First-principles data

Q: What does DFT (LDA) give for TlPbI₂Br (P4/mmm, tetragonal) (remark: doubtful: it includes the strain energy of another functional's geometry)?
A: The energy relative to the Pmmm structure is 54.56 meV/atom.

Q: What does PET-OMAD-S (machine-learned potential) give for W₅GeSi₉ (Imm2, orthorhombic) (-2.4% uniaxial strain along [010])?
A: The volume is 13 Å³ per atom.

Task: estimate the HSE06@PBE result for H₂ZnSO₅ (P1̄, triclinic) (-1.2% biaxial strain in the (100) plane).
Answer: calculated smallest direct gap 6.661 eV

Task: estimate the DFT-HSE06 result for a 2D slab of GeSe (+2% uniaxial strain in its plane, at right angles to a shortest lattice vector).
Answer: calculated band gap 1.2 eV

Task: estimate the DFT-r2SCAN result for HfZr₂TiN₄ (Pmm2, orthorhombic).
Answer: formation energy -1.9 eV per atom

Q: What does DFT-PBE give for FeCo2NiB2 (Fmm2)?
A: The net magnetic moment is 0.7 μB per atom.

Task: estimate the DFT-PBE result for LaScO₃ (P3m1, trigonal).
Answer: formation energy -3.3 eV per atom

Task: estimate the DFT-PBEsol result for LuScTaNbO₈ (P2, monoclinic) (+4.5% biaxial strain in the (010) plane).
Answer: longest distance from Lu to its first shell of neighbours 2.283 Å and strain normal to the (010) plane -3.871 %

Q: What does DFT-PBE give for Ag₅CuGaSn (Pmm2, orthorhombic) (at 2.5 GPa)?
A: The calculated band gap is 0.0 eV.

Q: What does DFT-r2SCAN give for KScRu₂O₆ (Amm2, orthorhombic)?
A: The density of states within about 0.2 eV of the Fermi level is 0.343 states/eV per atom, the spin polarisation near the Fermi level is -59.98 % and the largest spin moment on one atom is 1.410 μB.

Q: What does PBE+U give for cryolite-type Na3GdBr6 (P21/c)?
A: The lattice constant a is 7.323 Å, the lattice constant b is 7.791 Å, the lattice constant c is 13.15 Å and the β of the conventional cell is 123.2 °.
Experimentally, it has b = 7.741 Å (X-ray diffraction, on the paper's own axes).

Q: What does DFT (LDA) give for Ge₅Si₃ (R3m, rhombohedral)?
A: The volume is 22 Å³ per atom.

Task: estimate the DFT-PBE result for MgZnSSe (P3m1, trigonal) (-1.5% biaxial strain in the (0001) plane).
Answer: strain normal to the (0001) plane 1.027 %

Task: estimate the SevenNet-l3i5 (machine-learned potential) result for Sr₂RuPbO₆ (P4/mmm, tetragonal).
Answer: formation energy -1.6 eV per atom

Task: estimate the rigid-ion Morse (force field) result for BaSrZrTiO6 (Pmm2) (+4.5% biaxial strain in the (001) plane, other dimensions held) (remark: doubtful).
Answer: energy relative to the unstrained cell 60.95 meV/atom and mean in-plane stress, positive in tension 14.02 GPa

Q: What does DFT-PBEsol give for HfWO5 (Pm)?
A: The hole mass (harmonic mean over directions) is 2.154 m_e.

Q: What does PET-OMAD-S (machine-learned potential) give for PbSnSeTe (R3m, rhombohedral) (at 3 GPa)?
A: The volume is 28 Å³ per atom.

Task: estimate the DFT-PBE result for a 2D slab of InTeI (+0.75% uniaxial strain along a shortest lattice vector).
Answer: transverse strain in the plane -0.201 %

Q: What does MACE-MPA-0 (machine-learned potential) give for Fe7Co (Im-3m) (-1% uniaxial strain along [110])?
A: The volume is 12 Å³ per atom.

Task: estimate the SevenNet-l3i5 (machine-learned potential) result for Ga₂AlInS₆ (Cm, monoclinic).
Answer: bulk modulus 26 GPa

Task: estimate the DFT (LDA) result for a 2D slab of GeSb₂Se₂Te₂ (-0.75% uniaxial strain along a shortest lattice vector) (remark: doubtful).
Answer: electron affinity 5.8 eV

Q: What does DFT-PBEsol give for Fe₃Co₂Ni₇ (P4̄m2, tetragonal) (-1.2% biaxial strain in the (001) plane)?
A: The calculated band gap is 0.0 eV.

Q: What does DFT-PBE give for Y₂CoAl₈ (P4/mmm, tetragonal)?
A: The density of states within about 0.4 eV of the Fermi level is 0.328 states/eV per atom, the shear modulus (Hill average) is 66.89 GPa, the Young's modulus (Hill average) is 159.4 GPa, the elastic constant C11 is 182.7 GPa, the elastic constant C12 is 38.84 GPa and the elastic constant C13 is 37.38 GPa.

Task: estimate the DFT-PBEsol result for AuIn₃Sn₄ (C2/m, monoclinic) (remark: doubtful: it relaxed to a cell whose proportions differ from the given one's by over 8%).
Answer: density of states within about 0.2 eV of the Fermi level 0.480 states/eV per atom

Q: What does DFT-r2SCAN give for ScInN2 (R-3m) (remark: doubtful: it includes the strain energy of another functional's geometry)?
A: The formation energy is -1.0 eV per atom.

Q: What does DFT-PBE give for Ti₄Hf₄CN₇ (Amm2, orthorhombic)?
A: The density of states within about 0.4 eV of the Fermi level is 0.334 states/eV per atom.

Task: estimate the DFT-PBEsol result for MoAg (Cmmm) (-1.5% uniaxial strain along [100]).
Answer: longest distance from Ag to its first shell of neighbours 3.302 Å

Task: estimate the DFT-PBEsol result for R8 Si (R3̄, rhombohedral).
Answer: volume 18 Å³ per atom
In the lab, Si (Fd-3m) shows a volume of 20.02 Å³/atom (298 K, diffraction).

Task: estimate the DFT-PBE result for AlGa3N4 (Pm-3m).
Answer: density 6.425 g/cm³, mean distance to the nearest neighbour 2.113 Å, lattice constant a 4.227 Å and mean distance from the Al site to its 6 nearest neighbours 2.113 Å

Task: estimate the MACE-MPA-0 (machine-learned potential) result for SiGe (P3m1, trigonal) (at 2 GPa).
Answer: volume 21 Å³ per atom

Q: What does DFT-r2SCAN give for Sr₂RuNbO₆ (P4/mmm, tetragonal)?
A: The density of states within about 0.2 eV of the Fermi level is 0.142 states/eV per atom, the spin polarisation near the Fermi level is -89.06 % and the largest spin moment on one atom is 0.785 μB.

Task: estimate the DFT-PBE result for Sr4ScNbS8 (C2/m) (remark: doubtful: the gap is so narrow that the bands may be inverted).
Answer: hole mass (harmonic mean over directions) 0.472 m_e